We ran rev-vdW-DF2 on a nanosheet of SnSSe (bilayer, 180° twist, Se on top of Se) and found that its interlayer binding energy of the bilayer is 0.271 J m-2.
When InGaSeS (Pm, no. 6) (superlattice with 1/1 periodicity) is calculated with r2SCAN, the reciprocal of the direction-averaged inverse hole effective mass is 0.452 m_0.
When V₂TaTiC₄ (P2/m, no. 10) (superlattice with 1/1 periodicity) is calculated with AM05 (remark: doubtful: it includes the strain energy of another functional's geometry), the E_form is -0.63 eV atom⁻¹.
We ran PBEsol on Al₄N₂PAs (Pm, no. 6) and found that its mean nearest-neighbour distance of Al is 1.979 angstrom.
We ran r2SCAN on TiGaAl2Sb4 (P-4m2) (remark: doubtful: it includes the strain energy of another functional's geometry) and found that its E_form is -0.15 eV atom⁻¹.
When a nanosheet of tungsten disulfide (bilayer, 0° twist, S atop S) is calculated with HSEsol, the calculated band gap is 2.25 eV.
We ran PBE on TiGaAl₂As₄ (P4̄m2, no. 115) and found that its average volume per atom is 24.0 Å^3/atom.
We ran PBEsol on Hf₂CN (P6̄m2, no. 187) and found that its E_form is -1.36 eV atom⁻¹.
When Li₄Hf₂TaV (Pmm2, no. 25) (superlattice with 2/2 periodicity) is calculated with PBE (remark: doubtful: it includes the strain energy of another functional's geometry), the E_form is 0.39 eV atom⁻¹.
When CuAu-ordered Ga₂PAs is calculated with r2SCAN, the B_0 is 80 GPa.
When NbWSeSTe₂ (P3m1, no. 156) (superlattice with 1/1 periodicity) is calculated with r2SCAN+rVV10 (remark: doubtful: it includes the strain energy of another functional's geometry), the E_form is -0.57 eV atom⁻¹.
When TaTiB₄ (P6/mmm, no. 191) (superlattice with 2/2 periodicity) is calculated with PET-OMat-S (machine-learned potential), the average volume per atom is 8.9 Å^3/atom.
When a sheet of InS (two layers, parallel, S over S) is calculated with PBE+D3(BJ), the calculated band gap is 1.53 eV.
We ran PBE+D3(BJ) on a nanosheet of bismuth(III) selenide (bilayer, 0° twist, Se atop Se) and found that its a-axis lattice constant is 4.114 angstrom, its average distance from each atom to its closest neighbor is 2.898 angstrom, its thickness between the outermost atoms is 17.58 angstrom and its interlayer separation d (center to center) is 10.53 angstrom.
When PdNiGe₂ (Pmc2₁, no. 26) is calculated with r2SCAN (remark: doubtful: it includes the strain energy of another functional's geometry), the E_form is -0.34 eV atom⁻¹.
When CdZnSeTe (P3m1) is calculated with PBE, the reciprocal of the direction-averaged inverse hole effective mass is 0.195 m_0.
When a nanosheet of zirconium monochloride (bilayer, 0° twist, Cl atop Cl) is calculated with PBE+D3(BJ), the WF is 3.84 eV.
We ran PBE+D3(BJ) on a nanosheet of tin diselenide (bilayer, 180° twist, Se on top of Se) and found that its a-axis lattice constant is 3.821 angstrom, its average distance from each atom to its closest neighbor is 2.727 angstrom, its thickness between the outermost atoms is 10.15 angstrom and its interlayer separation d (center to center) is 6.942 angstrom.
We ran LDA on CuNbO₃ (R3̄c, no. 167) and found that its electron effective mass is 0.50 m_0.
We ran r2SCAN on wurtzite cadmium sulphide (P6₃mc, no. 186) and found that its average volume per atom is 25.5 Å^3/atom. As measured, it has a volume of 25.12 Å³/atom (diffraction).
When Tl₂AlGaSe₂Te₂ (R3m, no. 160) (superlattice with 1/1 periodicity) is calculated with PBE+D3(BJ), the electronic density of states near the Fermi level (within about 0.4 eV) is 0.148 states/eV per atom.
We ran MACE-MPA-0 (machine-learned potential) on MnNi3Zn4 (P4/mmm) and found that its E_form is -0.18 eV atom⁻¹.
When HgZnSiSe₂S₂ (P4̄, no. 81) (superlattice with 2/2 periodicity) is calculated with PET-OMAD-S (machine-learned potential), the B_0 is 39 GPa.
We ran PET-OMAD-S (machine-learned potential) on MgPtHgSi (P63mc) and found that its B_0 is 108 GPa.
When a nanosheet of ZrSeTe is calculated with PBE+D3(BJ) (remark: doubtful), the E_vac − E_CBM is 5.15 eV.
When ZrTaGe₂ (Pmmm, no. 47) is calculated with PET-MAD-S 1.6 (machine-learned potential), the E_form is -0.30 eV atom⁻¹.
When AlInB₄P₄As₂ (P4̄m2, no. 115) (superlattice with 2/2 periodicity) is calculated with SevenNet-0 (machine-learned potential), the E_form is -0.14 eV atom⁻¹.
We ran LDA on Fe₂NiB₃ (Cmcm, no. 63) and found that its maximum atom-resolved spin moment is 0.569 Bohr magnetons.
When CdZnS₂ (P3m1, no. 156) is calculated with PBE+D3(BJ), the E_form is -0.74 eV atom⁻¹.
We ran r2SCAN on delta-hafnium nitride and found that its calculated band gap is 0.00 eV. In the lab, it shows a band gap of 0 eV (a metal, no gap).
We ran PBE+D3(BJ) on 1T-hafnium diselenide and found that its a-axis lattice constant is 3.716 angstrom, its lattice parameter c is 6.066 angstrom, its theoretical density is 7.702 g/cm³, its average distance from each atom to its closest neighbor is 2.669 angstrom and its average bond length from Se to its 3 closest atoms is 2.669 angstrom. Experimentally, it has a = 3.748, c = 6.159 Å (octahedral coordination) and a density of 7.46 g/cm³.
When a nanosheet of SrPbPI is calculated with rev-vdW-DF2 (remark: doubtful), the E_vac − E_CBM is 5.20 eV.